Calculated properties

compound & symmetry & case & method & remark & calculated band gap [eV] & measured \\
\hline
Ge & I4$_1$/amd & - & PBEsol & - & 0.00 & - \\
wurtzite GaN(10$\bar{1}$0) & - & 11.0 Å thick & GLLB-SC & - & 3.05 & bulk GaN (wurtzite, P63mc): band gap 3.4 eV (at Γ) \\
orthorhombic tridymite (SiO2) & C2221 & - & LDA & - & 5.24 & SiO2 (P3221): optical gap 8.5 eV (the onset of absorption, not the exciton's peak, at 80 K, by optical absorption, on a single crystal) \\
In$_3$P$_2$Sb & Imm2 & - & HSE06 & - & 0.48 & - \\
GeBi2Te4 & R3m & - & HSE06 & doubtful: the step to a band edge, which was taken from another method's bands, may not hold here & 0.47 & GeBi2Te4 (alloy, R-3m): band gap 0.18 eV (10 K, photon-energy-dependent ARPES) \\
HfSiO$_4$ & Cmmm & - & r2SCAN & - & 2.41 & HfSiO4 (amorphous): band gap 6.0 eV \\
KF(001) & Fm$\bar{3}$m & 5.3 Å thick & HSE06@PBE & - & 7.06 & bulk KF (rock salt, Fm-3m): band gap 10.8 eV (mostly low-temperature values) \\
rock-salt ZrN & - & - & r2SCAN+SOC & - & 0.00 & band gap 0 eV (a metal, no gap) \\
Hf$_2$AlRbS$_4$O$_2$ & Cmmm & - & HSE06@PBE & - & 1.53 & - \\
Ta$_2$BP & R$\bar{3}$m & - & revPBE & - & 0.00 & - \\
wurtzite ZnTe & P63mc & (11-20) surface, 6.4 Å film & HSE06@PBE & - & 2.70 & ZnTe (P63mc): optical gap 3.13 eV (nanostructure, 1.5 nm, (11-20) face, UV-Vis absorption) \\
Cu$_4$LaCaGe$_4$ & C2/m & - & optB88-vdW & - & 0.00 & - \\